We ran r2SCAN0 on Sb₂S₃ (No. 43) and found that its computed smallest direct gap is 3.141 eV. Experimentally, Sb2S3 (Pnma) has a smallest direct gap of 1.72 eV (single crystal, direct, optical absorption).
When Al4AsSb3 (P3m1) is calculated with r2SCAN, the computed smallest direct gap is 0.677 eV.
When AgSbS (No. 12) (under 3 GPa pressure) is calculated with HSEsol, the computed smallest direct gap is 0.849 eV.
When AgCuSc₂Se₄ (No. 8) (under 1.5 GPa pressure) is calculated with HISS, the computed smallest direct gap is 2.195 eV.
We ran HSE06 on InHfF5 (Imm2) (on the lattice of InTiF5) and found that its computed smallest direct gap is 4.434 eV.
When wurtzite BN (-1.5% uniaxial strain parallel to [112̄0]) is calculated with DD-r2SCANH, the computed smallest direct gap is 10.81 eV. Experimentally, BN (hexagonal (layered), P63/mmc) has a smallest direct gap of 6.42 eV (film, 300 K, photocurrent excitation spectroscopy).
When Sn₂CaS₃ (No. 164) (lattice parameters set to CaSn₂Se₃ values) is calculated with DD-RSH-CAM, the computed smallest direct gap is 1.162 eV.
We ran HSE12s on HgCd4SSe4 (R3m) and found that its computed smallest direct gap is 1.035 eV and its hole mass (harmonic mean over directions) is 0.262 m_e.
When RbLiSe (P4/nmm) (on the lattice of KLiSe) is calculated with LDA, the computed smallest direct gap is 2.901 eV.
When CdB₂PbO₆ (No. 148) (+2.4% biaxial strain parallel to (101̄0), zero out-of-plane strain) is calculated with HSE06, the computed smallest direct gap is 3.096 eV.
We ran DD-RSH-CAM on MgCa₃O₄ (No. 65) (-1.6% uniaxial strain parallel to [001]) and found that its computed smallest direct gap is 7.384 eV.
We ran HSE06 on HfRuAl2 (F-43m) and found that its computed smallest direct gap is 0.530 eV.
We ran r2SCANh on GaBrI₂ (No. 2) (under 2 GPa pressure) and found that its computed smallest direct gap is 2.867 eV.
We ran HLE16 on SrZn4S5 (C2/m) and found that its computed smallest direct gap is 2.309 eV.
We ran LC-ωPBE on Cd₂Cs₃Cl₇ (No. 139) and found that its computed smallest direct gap is 9.805 eV.
We ran r2SCAN on 4H-SiC ((112̄0) plane strained biaxially by -1%) and found that its computed smallest direct gap is 3.794 eV. Measurements on unstrained SiC (3C, F-43m) find a smallest direct gap of 6.0 eV (298 K).